DFT results

crystal	space group	functional	volume [A^3/atom]	measured
LaZn₂As₂ (lanthanum zinc arsenide)	P3̄m1, No. 164	r2SCAN	22.0	-
RbIr₂P₂ (rubidium iridium phosphide)	I4/mmm, No. 139	r2SCAN	21.2	-
thallium(I) oxide	R3̄m, No. 166	r2SCAN	23.9	volume = 22.51 Å³/atom (diffraction)
KP	P212121	r²SCAN+rVV10	27.2	volume = 27.59 Å³/atom (diffraction)
Y₃RhCu intermetallic	R3, No. 146	r2SCAN	23.6	-
Ti₂BeAlB (titanium beryllium aluminum boride)	Amm2, No. 38	r2SCAN	12.2	-
Na2SO3	P-3	r2SCAN	13.0	volume = 13.10 Å³/atom (diffraction)
Na3Pb2La3Se8	C222	r2SCAN	28.7	-
KTeO₂F	Cm, No. 8	r2SCAN	19.1	-
Li₂WO₃(TeO₃)	P3, No. 143	r²SCAN+rVV10	11.2	Li2WO3(TeO3) (P21/c): volume = 12.21 Å³/atom (293 K, diffraction)
Li2Mg3Si2	R3m	r2SCAN	18.3	-
Sc₂Rh₅GaB₂ (scandium rhodium gallium boride)	P4/mbm, No. 127	r2SCAN	13.1	volume = 13.06 Å³/atom (diffraction)
Nb₂ReOs intermetallic	Fm3̄m, No. 225	PBE0	15.9	-
LiTlI₂ (lithium thallium iodide)	P6₃/mmc, No. 194	r²SCAN+rVV10	33.6	-
GaZr₂(PO₄)₃	R3̄c, No. 167	r2SCAN	14.8	-
NaCa₂N (sodium calcium nitride)	P3̄m1, No. 164	r2SCAN	27.0	-